crystal	symmetry	case	theory	remark	result	experiment
CoNiAs	P4/nmm	-	r2SCAN+rVV10	doubtful: the average over energy may be far from the value at the Fermi level itself, and can even change the other way	density of electronic states g(E) within roughly 0.4 eV on either side of the Fermi level 0.519 states/eV per atom	-
MgIr2Sn2	P-3m1	+1.5% biaxial strain in the (11-20) plane, other dimensions held	PET-OMat-S (machine-learned potential)	-	lowest zone-centre optic mode frequency (negative when imaginary) 65.49 cm⁻¹	-
tetragonal Cd$_{3}$Zn$_{2}$Te$_{5}$	I-4m2, #119	-	LDA+SOC	-	calculated band gap E$_{g}$ 0.26 eV	Zn0.40Cd0.60Te (alloy, F-43m): band gap = 1.84 eV (film, 4.5 K, exciton photoluminescence plus binding energy)
KMgRhCl6	P312	-	r²SCAN	doubtful	harmonic average of the effective mass of holes over crystal directions 4.357 m0	-
orthorhombic aluminum vanadate	Cmcm, #63	-	r2SCAN+D3(BJ)-ATM	doubtful	effective mass of electrons 2.38 m0	-
geikielite (magnesium titanate)	R-3, #148	uniaxial [1-100] strain of -3.6%	GGA-PBEsol	without LO-TO splitting	highest-frequency Γ mode without LO–TO splitting 718 cm⁻¹	unstrained MgTiO3 (R-3): highest zone-centre phonon = 714 cm⁻¹ (powder, 293 K, Raman spectroscopy)
tetragonal Mg$_{2}$ZrLi	P4/mmm, #123	-	LDA	-	formation enthalpy 0.00 eV/atom	-
cubic MgNi$_{3}$S$_{4}$	P-43m, #215	-	HSE	-	volume per atom 16.8 Å3/atom	-
PtAu3	Pm-3m	on the lattice of PtPd3	r²SCAN	-	density of electronic states g(E) within roughly 0.2 eV on either side of the Fermi level 0.386 states/eV per atom; average band velocity magnitude at E$_{F}$ 8.333 10⁵ m/s; direction-averaged Drude plasma frequency 7.758 eV; direction-averaged ρλ 9.030 10⁻¹⁶ Ω m²	-
tetragonal Hf$_{2}$CuRh	P4/mmm, #123	-	GGA-PBEsol	-	density of electronic states g(E) within roughly 0.2 eV on either side of the Fermi level 0.972 states/eV per atom; average band velocity magnitude at E$_{F}$ 3.573 10⁵ m/s	-
Co2PtPd	P4/mmm	-	SevenNet-0 (machine-learned potential)	-	bulk elastic modulus 191 GPa	-
rhombohedral TiInSeS	R3m, #160	-	r2SCAN-L	-	density of electronic states g(E) within roughly 0.2 eV on either side of the Fermi level 0.596 states/eV per atom; average band velocity magnitude at E$_{F}$ 3.772 10⁵ m/s	-